Calculated properties

LaCe2Pd4Ge2Si2 (space group Immm) was studied in DFT-r2SCAN, where its cell volume per atom equals 20.5 Å3/atom.
Within DFT-r2SCAN, K2HfH6 (space group P-62m) is found to have a cell volume per atom of 12.5 Å3/atom.
As measured, Al (Fm-3m) has a volume of 16.60 Å³/atom (diffraction). Within DFT-r2SCAN, aluminum (space group Im-3m) is found to have a cell volume per atom of 16.2 Å3/atom.
When Cu2VO4(OH) (P212121) is measured, the volume is 10.77 Å³/atom (293 K, diffraction). Within DFT-r2SCAN, Cu2VO4(OH) (space group P212121) is found to have a cell volume per atom of 10.7 Å3/atom.